Computed values

Task: estimate the r2SCAN result for the Os-Ru-Al compound OsRuAl4 (Pmc21, No. 26) (SL with (m, n) = (1, 1)).
Answer: average volume per atom 13.9 A^3/atom

Q: What does TM give for the V-Mo-Rh-Ga compound V3Mo3RhGa (R-3, No. 148) (SL with (m, n) = (2, 2))?
A: The average volume per atom is 14.3 A^3/atom.

Task: estimate the r2SCAN result for ordered Mo0.5W0.5Co4Pt (P-4m2, No. 115) (SL with (m, n) = (1, 1)) (remark: doubtful).
Answer: average volume per atom 12.2 A^3/atom

Q: What does PET-MAD-S 1.6+D3(BJ) (machine-learned potential) give for BaSrAt4 (P-3m1) (1 + 1 superlattice)?
A: The average volume per atom is 51.2 A^3/atom.

Task: estimate the SevenNet-0 (machine-learned potential) result for CrV2C (chromium vanadium carbide) (Cmcm, No. 63) (remark: doubtful: it relaxed to a cell whose proportions differ from the given one's by over 8%).
Answer: average volume per atom 10.4 A^3/atom

Task: estimate the PBEsol result for tetragonal yttrium niobate (I41/a, No. 88).
Answer: average volume per atom 12.1 A^3/atom
When YNbO4 (C2/c) is measured, the volume is 12.22 Å³/atom (diffraction).

Task: estimate the PBEsol result for MnFeW2P4 (manganese iron tungsten phosphide) (P-6m2, No. 187) (SL with (m, n) = (2, 2)).
Answer: average volume per atom 13.0 A^3/atom

Q: What does SevenNet-l3i5 (machine-learned potential) give for the Sc-Hf-Ru-Co compound ScHfRuCo (P4mm, No. 99)?
A: The average volume per atom is 16.3 A^3/atom.

Q: What does MACE-MPA-0 (machine-learned potential) give for La2ZrTiSi2 (P-4m2)?
A: The average volume per atom is 23.1 A^3/atom.

Q: What does EAM (force field) give for the Fe-Pt-Ni compound Fe2Pt3Ni (P4/mmm, No. 123)?
A: The average volume per atom is 12.8 A^3/atom.

Task: estimate the PBEsol result for Pt2B (platinum boride) (P63/mmc, No. 194).
Answer: average volume per atom 12.6 A^3/atom

Q: What does r2SCAN give for ordered CuIn0.5Ga0.5O2 (R-3m, No. 166) (SL with (m, n) = (1, 1))?
A: The average volume per atom is 12.3 A^3/atom.

Task: estimate the PBEsol result for the Hf-W-Al-Ga compound Hf2WAl2Ga (C2/m, No. 12).
Answer: average volume per atom 17.0 A^3/atom

Task: estimate the HSE06 result for the Ba-Pt-Ag-Au compound BaPt2Ag2Au (Cccm, No. 66).
Answer: average volume per atom 21.2 A^3/atom

Task: estimate the PBEsol result for C2GaGeMn2Zr2 (P3m1, No. 156) (SL with (m, n) = (2, 2)).
Answer: average volume per atom 13.4 A^3/atom

Task: estimate the PBEsol result for AsBiFe2NSr2 (Cm, No. 8) (SL with (m, n) = (1, 1)) (remark: not the ground state; doubtful).
Answer: average volume per atom 19.7 A^3/atom